DFT results

According to an optimally tuned hybrid with spin-orbit coupling, LiGaSe2 (space group I-42d) has a theoretical band gap of 3.84 eV. In experiments on it, the band gap is 3.4 eV (powder, optical band gap).
According to HSE06, Ca4PrTb3Al4Te16 (space group No. 2) (remark: 4f levels left out) has a theoretical band gap of 2.05 eV.
According to r2SCAN, β-SiB3 has a volume of 10.2 Å³ per atom.
According to r2SCAN, BiReO5 (space group No. 19) has a net magnetic moment of 0.00 μB per atom.